Simulation summary

| Formula | Symmetry | System | experiment | Functional | Calculated smallest direct gap [eV] |
|---|---|---|---|---|---|
| SnSb2Te4 | R-3m | - | - | HSEsol | 0.244 |
| ThTe2I2 | C2/m | isolated sheet, 2-layer-thick film | - | r2SCAN+D3(BJ) | 1.421 |
| Ag2Na3Cl5(010) slab | Immm | 11.0 Å slab | - | PBE+D3(BJ) | 2.160 |
| NaCl-type BaTe(110) slab | - | 10.0 Å slab | - | HSE06 | 2.545 |
| 1T-HfS2 | P-3m1 | sheet, 5 layers | - | GGA-PBEsol | 1.805 |
| ThSiO4 | I41/amd | (100) surface, 10.7 Å film | - | HSE06 | 6.132 |
| HfTiS4 | Pc | (010) surface, 11.9 Å film | - | GGA-PBE | 0.467 |
| 2H-NbLiS2 | P6_3/mmc | - | - | GGA-PBE | 1.566 |
| ordered In0.5Ga0.5P0.5Sb0.5(11-20) slab | P3m1 | 6.3 Å slab | - | LDA | 0.612 |
| SnZrS4 | P2/m | isolated sheet, 4-layer-thick film | - | HSE03 | 1.450 |
| AlAgSSe(010) slab | Cc | 12.2 Å slab | - | GGA-PBE | 1.793 |
| PbSnI4 | P2/m | sheet, 3 layers | - | LDA | 1.907 |
| InCl(001) slab | Cmcm | 11.3 Å slab | - | HSE06@PBE | 2.491 |
| GaAlSb2 | R3m | - | - | GLLB-SC | 0.497 |
| MgGeN2 | P3m1 | - | MgGeN2 (Pna21): band gap = 4.28 eV (film, optical transmittance) | PBE0@PBE | 2.139 |
| SnSi3 | C2/m | (100) surface, 6.6 Å film, hydrogen-capped | - | HSE06@PBE | 1.816 |
| AlGa2PAs2 | I-4m2 | - | - | GGA-PBEsol | 1.271 |
| Sb2S3 | Pnma | isolated sheet, layer count 1 | bulk Sb2S3 (Pnma): smallest direct gap = 1.72 eV (single crystal, direct, optical absorption) | LDA | 1.167 |
| ordered In0.2Ga0.8P0.6As0.4(11-20) slab | R3m | 7.9 Å slab | - | GGA-PBE | 1.652 |
| ordered In0.5Al0.5P0.5As0.5(11-20) slab | R3m | 6.2 Å slab | - | HSE06@PBE | 1.145 |
| wurtzite AlP | P6_3mc | - | AlP (zincblende, F-43m): smallest direct gap = 3.62 eV (300 K, excitonic gap, photoluminescence) | r²SCAN | 2.855 |
| zinc-blende CdO(110) slab | - | 5.4 Å slab | CdO (Fm-3m): smallest direct gap = 2.26 eV (polycrystal, optical, degenerate n-type, annealed at 900 C, Burstein shifted, photocurrent spectroscopy) | HSE06 | 1.945 |
| In4AlP4Sb | I-4 | (100) surface, 18.7 Å film | - | PBE0@PBE | 2.356 |
| YLaO3(11-20) slab | P3m1 | 9.5 Å slab | - | HSE06@PBE | 4.420 |